First-principles data

ordered W0.5Mo0.5CS (Cm); DFT (PBE); density of states within about 0.2 eV of the Fermi energy 0.355 states/eV per atom
WMoN2 (P-6m2); DFT (PBEsol); density of states within about 0.4 eV of the Fermi energy 0.532 states/eV per atom
θ-Al2O3 (C2/m), (001) surface, 10.9 Å film; AM05 (remark: doubtful: it includes the strain energy of another functional's geometry); surface energy γ 1.51 J m-2 [measured: Al2O3 (phase not stated): mean surface energy 0.905 J/m² (polycrystal)]
ZrCu2Cd (Fm-3m), (110) surface, 4.5 Å film; DFT (PBE); average nearest-neighbor distance 2.745 Å; slab thickness between the outermost nuclei 2.891 Å; minimum atomic pair distance r_min 2.682 Å
MoSe2 (molybdenum diselenide), isolated sheet; DFT-LDA; E_vac − E_CBM 3.95 eV
zinc-blende aluminum phosphide, (110) slab, 5.8 Å thick film; DFT (PBEsol); valence band maximum below the vacuum level 5.60 eV
rutile GeO2 (P42/mnm), (110) surface, 15.7 Å film; HSE06@PBE; valence band maximum below the vacuum level 9.17 eV
KSnAs (P63mc); rev-vdW-DF2; calculated band gap 0.30 eV [measured: optical gap 0.65 eV (from a Tauc plot for an indirect gap, at an unstated temperature, by diffuse reflectance)]
ordered In0.25Ga0.75N (P3m1), neutral missing N atom (site 1 of 4), 32-site supercell, all Δμ = 0 relative to the elemental phases; PET-OMat-S (machine-learned potential); E_f 0.75 eV
Hg5Se4Te (I-4m2); Stillinger-Weber (force field) (remark: without LO-TO splitting); highest Γ-point phonon frequency 213 cm-1
anatase-type zirconia, (001) slab, 16.2 Å thick film; PW91; E_vac − E_CBM 2.90 eV [measured: ZrO2 (phase not stated): electron affinity 2.07 eV]
BiI3 (bismuth triiodide), isolated sheet; PET-OMat-S+D3(BJ) (machine-learned potential); average in-plane Young's modulus of the sheet 12.12 N/m
ordered LiGa0.5Al0.5O2 (C2/m); r2SCAN meta-GGA; CBM effective mass 0.47 m₀
ordered Mg0.5Zn0.5SnO3 (R3), Sn-site Bi (site 2 of 2), sublattice concentration 1/8; r2SCAN meta-GGA; net magnetic moment of the simulation cell (spin only) 1 Bohr magnetons; maximum local spin moment 0.170 Bohr magnetons
Ca3MgTe8 (R-3); DFT (PBEsol); average volume per atom 32.9 Å³ per atom
YNbO4 (yttrium niobate) (P2_1), (100) slab, 10.2 Å thick film; DFT (PBE) (remark: doubtful: it includes the strain energy of another functional's geometry); surface energy γ 0.92 J m-2
CuAu-ordered Ga0.5In0.5Sb, Ga-site Sn, 12.5% Sn substitution; DFT (PBEsol); unit-cell parameter a 4.496 Å; c-axis length 6.374 Å; mean distance between the dopant and its 4 nearest neighbours 2.866 Å; volume change per atom 2.084 %
Ga2AlNP2 (Cm); DFT (PBE); average volume per atom 17.3 Å³ per atom
ordered Al0.5In0.25Ga0.25P (P-42m); DFT (PBE); calculated band gap 1.44 eV
CdS (P63/mmc), (11-20) surface, 7.6 Å film; HSEsol; E_vac − E_CBM 4.38 eV [measured: CdS (P63mc): electron affinity 4.5 eV (n-type)]
Nb2Cr2CN (P4mm), N-site O, sublattice concentration 1/4; DFT (PBEsol); unit-cell parameter a 3.036 Å; c-axis length 7.240 Å; mean distance between the dopant and its 6 nearest neighbours 2.197 Å; volume change per atom 0.179 %
Cd2ZnTe3 (P3m1); DFT (PBEsol); average volume per atom 31.8 Å³ per atom
ordered Al0.5Ga0.5P0.25Sb0.75 (Amm2); PET-OMAD-S (machine-learned potential); average volume per atom 26.5 Å³ per atom
Ga2PAs (Pm); DFT (PBEsol); average volume per atom 21.3 Å³ per atom